When Ti₄N₃ (space group Cmmm, no. 65) (-0.75% uniaxial deformation along [010]) is calculated with GGA-PBEsol, the calculated Eg is 0.00 eV.
We ran MGGAC on T′-La₄Ni₃O₈ and found that its calculated Eg is 0.00 eV.
We ran HSE on ordered Mg₀.₄Zn₀.₆O (space group I4̄m2, no. 119) (-3% biaxial strain parallel to (001), zero out-of-plane strain) and found that its calculated Eg is 3.26 eV. Experimentally, Mg0.4Zn0.6O (alloy, wurtzite, P63mc) has an optical gap of 4.35 eV (film, 298 K, direct-gap plot, excitonic edge, barrier layer, optical transmittance).
We ran vdW-DF-cx on MnO (space group Cmc2₁, no. 36) (biaxially strained by -1% in the (001) plane) (remark: doubtful: the gap is so narrow that the bands may be crossed or inverted) and found that its calculated Eg is 0.11 eV. When unstrained MnO (manganosite, Fm-3m) is measured, the band gap is 3.6 eV.
We ran HISS on HfZrSn2S8 (space group Cm) and found that its calculated Eg is 2.28 eV.
We ran HISS on Zr₃CuAu₂Ga₃Sn₃ (space group P1̄, no. 2) (biaxially strained by -2% in the (010) plane) and found that its calculated Eg is 0.00 eV.
When RhNiP (space group F4̄3m, no. 216) (lattice parameters set to CuNiP values) is calculated with r²SCAN, the calculated Eg is 0.00 eV.
When Ga4NP3 (space group Pmm2) is calculated with r²SCAN+SOC, the calculated Eg is 0.26 eV.
We ran TASK on Zr₂Mo (space group C2/m, no. 12) (lattice parameters set to Ti₂Mo values) and found that its calculated Eg is 0.00 eV.
When Ag₂InBS₄ (space group I4̄, no. 82) (biaxially strained by +3% in the (001) plane) is calculated with sX-LDA, the calculated Eg is 1.98 eV.
When ZrHf2Ru3 (space group P4/mmm) (on the lattice of ZrTi2Ru3) is calculated with GGA-PBEsol, the calculated Eg is 0.00 eV.
When Nb₂Ni (space group I4/mcm, no. 140) (biaxially strained by +0.8% in the (100) plane) is calculated with vdW-DF3-opt2, the calculated Eg is 0.00 eV.
When CoW (space group Pm3̄m, no. 221) is calculated with HSE (remark: not the ground state), the calculated Eg is 0.00 eV.
We ran vdW-DF on Ba₃SrTa₂O₉ (space group P3̄m1, no. 164) and found that its calculated Eg is 3.32 eV.
When BaMg2Sb2 (space group I4/mmm) (on the lattice of BaMg2Bi2) is calculated with MS2, the calculated Eg is 0.41 eV.
When n = 3 Ruddlesden–Popper Sr₄Ti₃O₁₀ (biaxially strained by -0.8% in the (110) plane) is calculated with HSE, the calculated Eg is 3.33 eV. Experimentally, Sr4Ti3O10 (I4/mmm) has a band gap of 3.39 eV (film, 49.3 nm, in the basal plane, ellipsometry and reflectivity).
When ordered Mg₀.₂₅Hg₀.₁₂₅Zn₀.₆₂₅Se (space group P3m1, no. 156) (lattice parameters set to Mg₂HgZn₅S₈ values) is calculated with r²SCAN+rVV10, the calculated Eg is 1.42 eV.
We ran TPSSh on LiZrRhSn (space group F4̄3m, no. 216) (biaxially strained by -1.5% in the (001) plane) and found that its calculated Eg is 1.75 eV.
When Ca₆HfS₈ (space group Fm3̄m, no. 225) is calculated with HISS+SOC, the calculated Eg is 3.70 eV.
When ordered Ge₀.₂Si₀.₈ (space group I4̄m2, no. 119) (at a pressure of 0.5 GPa) is calculated with r²SCAN, the calculated Eg is 0.69 eV. As measured, Ge0.2Si0.8 (alloy, amorphous) has an optical gap of 1.62 eV (film, hydrogenated (a-Si1-xGex:H), glow discharge).
When CuGaSe₂ (space group P3m1, no. 156) is calculated with HSE, the calculated Eg is 0.00 eV. In experiments on CuGaSe2 (chalcopyrite, I-42d), the band gap is 1.68 eV (300 K).
When CaTiF6 (space group Fm-3m) is calculated with HSE, the calculated Eg is 7.05 eV.
When V₃Fe (space group Pm3̄n, no. 223) is calculated with TM, the calculated Eg is 0.00 eV.
We ran HSE on Nb₂Pt (space group I4/mcm, no. 140) (biaxially strained by +0.8% in the (001) plane) and found that its calculated Eg is 0.00 eV. When unstrained Nb2Pt (P42/mnm) is measured, the band gap is 0 eV (a metal, no gap).